We ran PBEsol0 on Al2AsSb (space group #115) (+1% isotropic strain within the (001) plane) and found that its calculated energy band gap is 1.99 eV.
We ran PBE+D3 on Sn2GeC (space group #24) (+1.2% isotropic strain within the (001) plane) and found that its calculated energy band gap is 0.00 eV.
We ran DFT (PBEsol) on manganese dioxide (space group #227) and found that its calculated energy band gap is 0.35 eV. In the lab, MnO2 (P42/mnm) shows a band gap of 0.26 eV (powder).
When AlGaIn2N4 (space group #40) is calculated with MS2, the calculated energy band gap is 0.86 eV.